According to DFT (LDA), SnSi3C2Ge2 in Cm (biaxially strained by -1% in the (010) plane) has an electronic density of states near the Fermi level (within about 0.2 eV) of 0.262 states/eV per atom.
According to PBE0@PBE, γ-Li3AsO4 in Pnma (biaxially strained by +1.5% in the (001) plane) has a calculated smallest direct gap of 6.745 eV.
According to DFT-r2SCAN, B3 BeSe has a volume per atom of 17.2 Å3/atom.
According to SevenNet-0 (machine-learned potential), Ti2NbN3 in C2/m has a relative energy vs. the C2/m ordering with 50% heteroatomic pairs of 0.056 meV/atom.
According to DFT-PBE, Ag2Cu3NiSn2 in Pm has a shortest bond length from Cu to its first coordination sphere of 2.589 Å and a maximum first-shell bond length around copper of 3.280 Å.
According to PET-OMat-S+D3(BJ) (machine-learned potential), AsI3 in P6_3 (using the PI3 cell parameters) (remark: without LO-TO splitting) has a highest Γ-point phonon frequency of 197 cm^-1. In experiments on unstrained AsI3 (R-3), the highest zone-centre phonon is 216 cm⁻¹ (solid-state vibrational spectra).
At the rev-vdW-DF2 level, NbWS4 in Cm (-3% [010] uniaxial strain) shows an electronic density of states near the Fermi level (within about 0.2 eV) of 0.509 states/eV per atom, an energy relative to the unstrained structure of 11.40 meV/atom and a uniaxial stress σ (positive in tension) of -6.540 GPa.
At the DFT-PBEsol level, a 2D slab of Hf3TiSe8 shows a unit-cell edge length a of 3.658 Å, a cell length b of 12.64 Å, an average nearest-neighbor distance ⟨dNN⟩ of 2.608 Å and a thickness excluding van der Waals radii of 3.209 Å.